compound & space group & functional & result & expt. \\
\hline
NaTl(SO$_{4}$)$_{2}$ & C2/m & r2SCAN shifted to the HSE06 gap & direct absorption edge (α = 1 μm⁻¹) 4.13 eV; calculated E$_{onset}$ − E$_{g}$ 0.41 eV; direct absorption edge (α = 10 μm⁻¹) 4.43 eV; direct-transition absorption coefficient α(589 nm) 0.00 per μm; limiting efficiency of a 0.5-micrometre-thick solar cell based on the direct absorption spectrum 0.0 % & - \\
YCu$_{4}$Zn$_{8}$ & I4/mmm & r2SCAN & d$_{NN}$(Cu–Cu) 2.45 angstrom; minimum Cu–Zn interatomic distance 2.51 angstrom; d$_{NN}$(Zn–Zn) 2.62 angstrom; minimum Y–Zn interatomic distance 3.03 angstrom & - \\
Ac2AgAu3 & Pmm2 & r2SCAN & minimum Ag–Au interatomic distance 2.74 angstrom; d$_{NN}$(Au–Au) 2.79 angstrom; minimum Ac–Au interatomic distance 3.38 angstrom & - \\
elpasolite cesium sodium indium chloride & - & r2SCAN & r²SCAN energy gap without spin-orbit interaction 3.79 eV & optical gap = 4.9 eV (powder, UV-vis absorption) \\